Computed values

* BaHfGe (space group P4/nmm): DFT-PBE DOS within ~0.2 eV of E_F 1.247 states/eV per atom
* Pb2NaO6I (space group Fm-3m): DFT-PBE calculated band gap E_g 2.61 eV
* TiMoSi2 (space group R-3m): PET-OMat-S (machine-learned potential) elastic stiffness constant C44 86.37 GPa, polycrystalline Poisson's ratio ν (Hill average) 0.377, speed of sound (longitudinal, polycrystalline) 5.807 km s⁻¹, isotropic aggregate V_S 2.580 km s⁻¹, elastic-constant Debye temperature T_D 344.1 K
* ZrHfN2 (space group Pmmn): vdW-DF-C09 atomic volume 11.7 Å^3/atom
* alpha-Sn (space group Fd-3m), -0.8% uniaxial strain along [001]: DFT-PBE (remark: without LO-TO splitting) highest optical phonon frequency at Γ 174 cm^-1 [expt.: Sn (alpha (diamond cubic), Fd-3m): highest zone-centre phonon = 196.7 cm⁻¹ (film, 300 K, Raman mapping)]
* Hg4CdS5 (space group I-4m2): Stillinger-Weber (force field) atomic volume 25.1 Å^3/atom
* ReSeO6 (space group P6/mmm), at 1.5 GPa: DFT (LDA) atomic volume 13.8 Å^3/atom
* NbTaS2Se2, 2D sheet: DFT-PBE DOS within ~0.2 eV of E_F 0.514 states/eV per atom
* Cd3Mg3SeTe5 (space group P3m1), +1.5% shear strain between [11-20] and [1-100]: DFT-PBE electron band mass 0.12 m_e
* SnGeS2Te2 (space group Pm), at 3 GPa: PBE+D3(BJ) DOS within ~0.2 eV of E_F 0.477 states/eV per atom
* La4N2S3 (space group Pnnm): vdW-DF-cx (remark: doubtful: it includes the strain energy of another functional's geometry) E_f -2.18 eV atom⁻¹
* LiAgTaNbO6 (space group R3): PW91 electron band mass 1.40 m_e
* Ga8Se5S3 (space group Cm), -1.2% biaxial strain in the (100) plane: optB88-vdW calculated band gap E_g 1.52 eV
* Hf2SrPbO6 (space group Fm-3m): MACE-MPA-0 (machine-learned potential) lowest optical phonon frequency at Γ (imaginary shown as negative) -158.7 cm^-1
* HfSi3C2Ge2 (space group P3m1): MACE-MPA-0 (machine-learned potential) (remark: doubtful: it includes the strain energy of another functional's geometry) E_f 0.10 eV atom⁻¹
* GaInNAs (space group R3m), +2% biaxial strain in the (11-20) plane: DFT (LDA) atomic volume 18.4 Å^3/atom
* TaSi5C6 (space group P3m1), +3% biaxial strain in the (0001) plane: DFT-PBE lattice parameter along the a axis 3.233 Å, cell parameter along the c axis 15.59 Å, D_calc 4.630 g/cm³, mean NN distance 1.934 Å, minimum first-shell distance around Si 1.905 Å, maximum distance from Si to its first-shell neighbors 1.961 Å
* akimotoite (magnesium metasilicate): GW (G0W0@PBE) calculated band gap E_g 8.82 eV [expt.: MgSiO3 (enstatite, Pbca): band gap = 8.8 eV (300 K, normal-incidence specular reflectance)]
* SnPbO2, 2D sheet: DFT-HSE06 (remark: doubtful: the step to a band edge, which was taken from another method's bands, may not hold here) calculated band gap E_g 3.34 eV
* ReLa3O8 (space group Cmcm): DFT-PBEsol lattice parameter along the a axis 8.627 Å, cell length b 12.33 Å, cell parameter along the c axis 6.208 Å, D_calc 7.351 g/cm³, mean NN distance 2.076 Å
* NiAuF3 (space group R-3): DFT-r2SCAN net magnetic moment μ 0.40 μ_B/atom
* Ru8Nb3Ti (space group P-4m2), on the lattice of TiNb3Co8: DFT-PBE mean NN distance 2.494 Å, average of the 6 shortest interatomic distances from the Ru site 2.369 Å
* zinc-blende InAs (space group F-43m), -1.5% biaxial strain in the (001) plane: MACE-MPA-0 (machine-learned potential) (remark: without LO-TO splitting) highest optical phonon frequency at Γ 212 cm^-1 [expt.: unstrained InAs (zinc blende, F-43m): highest zone-centre phonon = 217.3 cm⁻¹ (300 K, Raman)]
* AlSb (aluminum antimonide), +1.6% uniaxial strain along [110], other dimensions held: r2SCAN+rVV10 calculated band gap E_g 1.34 eV [expt.: unstrained AlSb (F-43m): band gap = 1.63 eV (300 K, bulk)]
* MoW2NbS8 (space group Pmm2), +2% biaxial strain in the (010) plane, other dimensions held: DFT-PBE DOS within ~0.4 eV of E_F 0.222 states/eV per atom
* CrAgTe2 (space group P-3m1): DFT-PBEsol net magnetic moment μ 0.78 μ_B/atom
* MoWS4, 2D sheet: GLLB-SC orientationally averaged effective hole mass (harmonic average) 0.480 m_e
* CuK2As (space group Cmcm), at 3 GPa: DFT-PBEsol (remark: doubtful) orientationally averaged effective hole mass (harmonic average) 2.430 m_e
* Co2NiSi6 (space group I4/mmm): DFT-PBEsol atomic volume 12.6 Å^3/atom
* cubic perovskite barium zirconate, +1.2% uniaxial strain along [001]: PBE0@PBE calculated minimum direct energy gap 5.956 eV [expt.: unstrained BaZrO3 (cubic perovskite, Pm-3m): smallest direct gap = 4.86 eV (UV-visible transmittance)]
* TaMoC2 (space group P4/mmm), +1% uniaxial strain along [110]: PET-MAD-S 1.6 (machine-learned potential) atomic volume 10.8 Å^3/atom
* YSi2 (space group P6/mmm): DFT-PBEsol E_f -0.62 eV atom⁻¹